Ta2NiGe [P21/m]; HSE12; density of states within about 0.2 eV of the Fermi energy 0.482 states/eV per atom
trigonal Pt$_{2}$HfS$_{3}$Se$_{3}$ [P3m1], Sb-on-Se substitution (site 2 of 3), 1 in 12; rVV10 (remark: doubtful); net spin magnetisation per cell 0.333 Bohr magnetons; highest spin magnetic moment among all atomic sites 0.097 Bohr magnetons
tetragonal HgTl$_{2}$SiSe$_{4}$ [I$\bar{4}$2m], (100) face, 11.9 Å film; PBEsol; electron affinity χ 4.53 eV
rhombohedral Zn$_{3}$Cd$_{4}$S$_{5}$Te$_{2}$ [R3m], neutral antisite Te on the Zn sublattice (site 2 of 3), 42-atom cell; r2SCAN; mean outward NN displacement Δr around the defect 0.347 angstrom; maximum host-atom displacement 0.500 angstrom
GaAl3N3As [P3m1], (11-20) surface, 4.9 Å film; v2-sregTM; ionization potential 4.98 eV
Sb6S4Se2Te3 [Cm], sheet, 2 layers; rVV10; CBM effective mass 0.12 m_e
tetragonal Pd$_{4}$P [I4$_{1}$/a], (110) face, 7.2 Å film; HSE06; density of states within about 0.2 eV of the Fermi energy 0.363 states/eV per atom
monoclinic Sr$_{2}$Ba$_{4}$N$_{3}$H$_{3}$ [C2/m]; PBEsol; ε$_{s}$ 20.2
monoclinic ordered Sn$_{0.5}$Ge$_{0.5}$SSe [Cm], two-dimensional crystal, 1 layer; HSE06+D3; cleavage energy E$_{cl}$ 0.22 J/m2
orthorhombic BeGeN$_{2}$ [Pna2$_{1}$], (010) face, 5.9 Å film; HISS+SOC; computed energy gap 4.56 eV; vs expt.: bulk BeGeN2 (Pmc21): band gap = 4.9 eV (powder, diffuse reflectance)
tetragonal ordered Ba$_{2}$As$_{0.5}$P$_{0.5}$ [P4/mmm], (101) face, 8.8 Å film; r2SCAN; mean nearest-neighbour distance 3.288 angstrom; extent of the slab's atomic coordinates along the surface normal 6.625 angstrom; minimum distance between any two atoms 3.253 angstrom
orthorhombic Rh$_{3}$TiZr$_{2}$ [Immm], (001) face, 14.6 Å film; r2SCAN; density of states within about 0.2 eV of the Fermi energy 0.505 states/eV per atom
BaVAs2O8 [C2/m]; HSE06; computed energy gap 2.79 eV
monoclinic ordered Cd$_{1.5}$Zn$_{0.5}$SnO$_{4}$ [Pm], neutral antisite Zn on the Sn sublattice (site 2 of 2), 28-atom cell; r2SCAN; mean outward NN displacement Δr around the defect -0.021 angstrom; maximum host-atom displacement 0.055 angstrom
tetragonal MoHfSb [I4/mmm]; HSE06; formation energy from the elements -0.42 eV atom⁻¹
MgLaPd2Ge2 [P-3m1], (10-10) surface, 15.0 Å film; r²SCAN+SOC; surface energy γ 1.43 J/m2
tetragonal Mo$_{3}$Nb$_{2}$ [P4/mmm]; r2SCAN; formation energy from the elements -0.12 eV atom⁻¹
KIBr2 [R-3m], neutral Br vacancy, 28-atom cell, from the pure elements; PBEsol; E$_{form}$ 1.56 eV
triclinic ordered PbS$_{0.625}$Se$_{0.375}$ [P1], Sb-on-Pb substitution (site 3 of 8), 1 in 16; HSE06 (remark: doubtful: this method may have relaxed the cell to another structure than the given one); computed maximum gap around the Fermi energy 0.882 eV
monoclinic Ag$_{5}$Zr [C2/m], Li-on-Ag substitution (next to 12 Ag), 1 in 30; HSE06; density of states within about 0.4 eV of the Fermi energy 0.383 states/eV per atom
SmNi2B2C [I4/mmm]; HSE06; magnetic moment per atom 0.77 Bohr magnetons per atom
hexagonal GaZr$_{4}$C$_{3}$ [P6$_{3}$/mmc], neutral C vacancy defect (site 1 of 2), 48-atom cell, from the pure elements; HSE06 (remark: doubtful: it includes the strain energy of another functional's geometry); E$_{form}$ 1.87 eV
CoAg3Al3 [R3m], (11-20) surface, 5.7 Å film; r2SCAN; extent of the slab's atomic coordinates along the surface normal 4.282 angstrom; minimum distance between any two atoms 2.267 angstrom
monoclinic Ni$_{5}$Pd$_{2}$Pt$_{2}$ [C2/m], (100) face, 10.4 Å film; HSE06; density of states within about 0.2 eV of the Fermi energy 0.294 states/eV per atom; spin polarisation in the vicinity of the Fermi level -31.09 %; highest spin magnetic moment among all atomic sites 1.307 Bohr magnetons
YVN2 [P63/mmc], (11-20) surface, 7.7 Å film; optPBE-vdW; magnetic moment per atom 0.12 Bohr magnetons per atom
orthorhombic GaSF [Pnnm], two-dimensional crystal, 1 layer; HSE06+D3; electron affinity χ 4.31 eV
triclinic CuLi$_{5}$O$_{4}$ [P$\bar{1}$], (100) face, 9.9 Å film; r2SCAN; electron affinity χ 3.06 eV
Ag$_{2}$RbCl$_{3}$, slab model of the (010) surface, about 8 Å thick (on the ordered crystal's own axes); HISS; computed energy gap 4.34 eV
Ti2Au [I4/mmm], (001) surface, 5.6 Å film; PBEsol; workfunction 4.15 eV
Ca3RhGa3Ge2 [P-62m], neutral Ge vacancy, 27-atom cell, from the pure elements; HSE06 (remark: doubtful: it includes the strain energy of another functional's geometry); E$_{form}$ 0.97 eV
Ag2Cu4O7F [P1], middle pair; SevenNet-0 (machine-learned potential); energy change ΔE on forming the pair from isolated defects -0.006 eV
monoclinic ordered AlP$_{0.375}$As$_{0.5}$Sb$_{0.125}$ [Pm], neutral Sb vacancy defect, 64-atom cell; TM; net spin magnetisation per cell 1 Bohr magnetons; highest spin magnetic moment among all atomic sites 0.060 Bohr magnetons